Simulation summary

formula, symmetry, system, functional, remark, result, expt.
Cs2HgGeSe4, "I-42m, tetragonal", uniaxial strain ε = -3.6% along [110], r2SCAN, -, wavenumber of the lowest-lying optical phonon at the Brillouin zone centre (negative if imaginary) 33.30 cm^-1; mean high-frequency relative permittivity 5.142; long-wavelength index of refraction (isotropic average) 2.268, -
Zr3CuAu5Al3, "Imm2, orthorhombic", -, EAM (force field), without LO-TO splitting, ω_max(Γ) 210 cm^-1, -
PtZn2Ga, P63/mmc, -, PET-OMat-S (machine-learned potential), -, V/N 16.2 Å³ per atom, -
FeCuN, "P4/nmm, tetragonal", -, r2SCAN, -, V/N 10.3 Å³ per atom, -
CrFeCoSn, "F-43m, cubic", -, r2SCAN, doubtful: two programs disagree under PBEsol, spin polarization near the Fermi level -40.76 %, -
ordered Si0.5Ge0.5, "Fmmm, orthorhombic", at p = 2 GPa, BEEF-vdW, without LO-TO splitting, ω_max(Γ) 492 cm^-1, "Si0.5Ge0.5 (diamond-type random alloy, Fd-3m): highest zone-centre phonon 490 cm⁻¹ (film, 300 K, Raman scattering)"
PtSnS2Te2, "P3m1, trigonal", -, r2SCAN, -, electronic density of states near the Fermi level (within about 0.2 eV) 0.213 states/eV per atom, -
BaKAuF6, C2, -, r2SCAN-L, doubtful: it includes the strain energy of another functional's geometry, formation enthalpy -2.42 eV/atom, -
pyrite-type PbO2, -, applied [110]–[001] shear of +4.5%, PBEsol, -, elastic strain energy 5.541 meV/atom; shear stress σ_s 3.043 GPa, -
Sr2Ti2SnO8, "C2/m, monoclinic", -, PBEsol, -, mean high-frequency relative permittivity 4.328; long-wavelength index of refraction (isotropic average) 2.080, -
Na2LiRhCl6, "R3, rhombohedral", -, MACE-MPA-0 (machine-learned potential), -, formation enthalpy -1.44 eV/atom, -
Mg2SiGeO6, "C2/m, monoclinic", -, revPBE0, -, v_t (polycrystal) 4.417 km s⁻¹; θ_D^el 714.0 K, -
Hg4SiGe3Te4, "P3m1, trigonal", -2.25% (0001) biaxial strain, PET-OMat-S (machine-learned potential), -, wavenumber of the lowest-lying optical phonon at the Brillouin zone centre (negative if imaginary) 32.73 cm^-1, -
dhcp Pd, -, "+1.6% uniaxial deformation along [11-20], cell otherwise fixed", GFN1-xTB (tight binding), -, wavenumber of the lowest-lying optical phonon at the Brillouin zone centre (negative if imaginary) 38.27 cm^-1, -
otavite (CdCO3), "R-3c, rhombohedral", -, r2SCAN, -, V/N 11.6 Å³ per atom, volume 11.39 Å³/atom (diffraction)
Au2ZnSnS4, I-42m, on the lattice of Ag2ZnSnS4, r2SCAN, -, average nearest-neighbour interatomic distance 2.418 Å; average distance from the Au site to its 4 nearest neighbors 2.525 Å, -